Within DFT (PBEsol), orthorhombic Cu$_{2}$In [Cmcm, #63] is found to have a calculated E$_{g}$ of 0.00 eV.
Within HSE06 hybrid DFT, the orthorhombic K$_{2}$MgH$_{3}$F (001) surface [Immm, #71] (13.3 Å thick) is found to have a calculated E$_{g}$ of 3.72 eV.
tetragonal La$_{2}$PtN$_{2}$ [I4/mmm, #139] was studied in vdW-DF-cx, where its calculated E$_{g}$ equals 0.00 eV.
tetragonal K$_{2}$CdSnS$_{4}$ [I$\bar{4}$, #82] was studied in DFT (PBEsol), where its calculated E$_{g}$ equals 1.83 eV. Measurements on K2CdSnS4 (monoclinic) find a band gap of 2.2 eV.
Within HSE06 hybrid DFT, hexagonal Ti$_{4}$SiC$_{2}$Sb [P$\bar{6}$m2, #187] is found to have a calculated E$_{g}$ of 0.00 eV.
Within EV93, V3Mo [Cmcm] is found to have a calculated E$_{g}$ of 0.00 eV.
MgHfCd2 [P4/mmm] was studied in HSE06 hybrid DFT, where its calculated E$_{g}$ equals 0.00 eV.
Within HSE06 hybrid DFT, the rhombohedral Nb$_{2}$W$_{5}$ (0001) surface [R$\bar{3}$m, #166] (19.3 Å thick) is found to have a calculated E$_{g}$ of 0.00 eV.
Within HSE06 hybrid DFT, the monoclinic gallium orthotantalate (100) surface [C2/m, #12] (6.0 Å thick) is found to have a calculated E$_{g}$ of 3.11 eV. When bulk GaTaO4 (P2/c) is measured, the band gap is 4.61 eV (powder, diffuse reflectance).
monoclinic tribarium tungstate [C2/m, #12] was studied in r2SCAN meta-GGA, where its calculated E$_{g}$ equals 3.05 eV.
tetragonal Hf$_{5}$CN$_{4}$ [I4/mmm, #139] was studied in HSE06 hybrid DFT, where its calculated E$_{g}$ equals 0.00 eV.
Within HSE06 hybrid DFT, laurionite-type HPbOI is found to have a calculated E$_{g}$ of 3.70 eV.
hexagonal LaNiZn [P$\bar{6}$2m, #189] was studied in optB88-vdW, where its calculated E$_{g}$ equals 0.00 eV.
Within HSE06 hybrid DFT, the (11-20) surface of Cd3Zn2SSe4 [R3m] (6.2 Å film) is found to have a calculated E$_{g}$ of 2.55 eV.
Within r2SCAN+rVV10, the monoclinic PbAl$_{2}$TiO$_{6}$ (001) surface [C2/c, #15] (11.1 Å thick) is found to have a calculated E$_{g}$ of 2.86 eV.
Within DSH, trigonal SbTeBr [P3m1, #156] is found to have a calculated E$_{g}$ of 1.40 eV.
Within PBEsol+DMFT, the tetragonal Ta$_{4}$Mo (100) surface [I4/m, #87] (7.3 Å thick) is found to have a calculated E$_{g}$ of 0.00 eV.
Within DFT-LDA, monoclinic SnGe$_{2}$Te$_{3}$ [P2$_{1}$/m, #11] (remark: doubtful: the gap is so narrow that the bands may be crossed or inverted) is found to have a calculated E$_{g}$ of 0.07 eV.
Mg2CoCu3O6 [Pm] was studied in DFT (PBEsol), where its calculated E$_{g}$ equals 0.00 eV.
Within M06-SX, monoclinic Mg$_{6}$Si$_{2}$SO [C2/m, #12] is found to have a calculated E$_{g}$ of 0.45 eV.
The (11-20) surface of MgAgCl3 [R-3] (13.0 Å film) was studied in HISS, where its calculated E$_{g}$ equals 5.07 eV.
Within DFT (PBEsol), the monoclinic Fe$_{3}$Ni$_{8}$ (001) surface [C2/m, #12] (8.6 Å thick) is found to have a calculated E$_{g}$ of 0.00 eV.
the cubic MgIr$_{2}$In (110) surface [Fm$\bar{3}$m, #225] (11.1 Å thick) was studied in HSE06 hybrid DFT, where its calculated E$_{g}$ equals 0.00 eV.
Within v2-sregTM, the monoclinic W$_{2}$GeSi$_{3}$ (010) surface [P2$_{1}$/m, #11] (9.1 Å thick) is found to have a calculated E$_{g}$ of 0.00 eV.
Within DFT (PBEsol), monoclinic Zr$_{4}$SiGe$_{7}$ [Cm, #8] is found to have a calculated E$_{g}$ of 0.00 eV.
Within r2SCAN meta-GGA, triclinic ZnAlGaSeTe$_{3}$ [P1, #1] is found to have a calculated E$_{g}$ of 1.76 eV.
Within mBEEF, the monoclinic Sc$_{6}$AlN$_{7}$ (100) surface [C2/m, #12] (9.8 Å thick) is found to have a calculated E$_{g}$ of 1.23 eV.
the monoclinic PdAg$_{4}$Sn (100) surface [C2/m, #12] (8.6 Å thick) was studied in HSE06 hybrid DFT, where its calculated E$_{g}$ equals 0.00 eV.
tetragonal Co$_{4}$Pt [I4/m, #87] was studied in HSE06 hybrid DFT, where its calculated E$_{g}$ equals 0.00 eV.
the tetragonal Zr$_{4}$FeGa (110) surface [P4/mcc, #124] (13.7 Å thick) was studied in HSE06 hybrid DFT, where its calculated E$_{g}$ equals 0.00 eV.
A sheet of CrI3 [R-3] (1 layer) was studied in HISS, where its calculated E$_{g}$ equals 2.15 eV. Experiment gives CrI3 (R-3) an optical gap of 1.5 eV (film, 1 layer, differential reflectance).
Within HSE06 hybrid DFT, tetragonal TiVAl$_{2}$ [I4/mmm, #139] is found to have a calculated E$_{g}$ of 0.00 eV.